Computed values

- orthorhombic OSiSr3 in Pnma, No. 62, [100], [010] shear strain component = +1.5%: HSE06 hybrid DFT calculated electronic band gap 0.84 eV; vs experiment: OSiSr3 (Pnma): optical gap 0.84 eV (from a Tauc plot for a direct gap, at room temperature, by diffuse reflectance, on a pressed powder)
- tetragonal Cu12NbTi2 in I4/m, No. 87, pressure: 5 GPa: HSE06 hybrid DFT volume 12.4 Å3/atom
- tetragonal InNiPt6 in P4/mmm, No. 123: PET-OMat-S (machine-learned potential) GH 53.56 GPa, VRH Young's modulus 147.7 GPa, c11 249.9 GPa, c12 182.0 GPa, c13 178.1 GPa, c33 250.0 GPa
- trigonal BeCd3Mg2Te6 in P3m1, No. 156, -1.5% (0001) biaxial strain: HSE06 hybrid DFT a 4.436 Å, c-axis length 22.53 Å, ρ_calc 5.019 g/cm^3, mean nearest-neighbour distance 2.711 Å, minimum first-shell distance around Mg 2.756 Å, largest Mg–ligand distance in the first coordination shell 2.798 Å
- rhombohedral PdPt2Si4 in R-3m, No. 166: MACE-MPA-0 (machine-learned potential) (remark: without LO-TO splitting) highest optical phonon frequency at Γ 343 cm^-1
- Sn3WN6 in Cmc21: r2SCAN meta-GGA volume 12.8 Å3/atom
- orthorhombic NO2SrTa in Pmc21, No. 26, -2% uniaxial strain parallel to [010]: TASK median optical excitation energy 7.585 eV
- orthorhombic BaFe3O4 in Cmmm, No. 65: PET-OMat-S (machine-learned potential) (remark: doubtful: it relaxed to a cell whose proportions differ from the given one's by over 8%) bulk elastic modulus 72 GPa
- cubic perovskite thallium manganese fluoride, ε = +2% along [001], all other strain components zero: LDA+U max. atomic spin moment ms 4.518 μB; vs experiment: unstrained TlMnF3 (cubic perovskite, Pm-3m): ordered moment 4.9 μB (for Mn, 4.2 K, neutron diffraction)
- hexagonal zinc telluride in P63mc, No. 186, +2% uniaxial strain parallel to [11-20]: AM05 calculated electronic band gap 1.20 eV; vs experiment: ZnTe (P63mc): band gap 2.3 eV (nanostructure, micro-photoluminescence of single nanowires at room temperature)
- trigonal S4Se2TaV2 in P3m1, No. 156: r²SCAN-L density of states within about 0.2 eV of the Fermi energy 0.425 states/eV per atom, near-EF spin polarization -34.26 %, max. atomic spin moment ms 0.935 μB
- orthorhombic B4Mn2Ti in Immm, No. 71: PET-OMat-S (machine-learned potential) bulk elastic modulus 264 GPa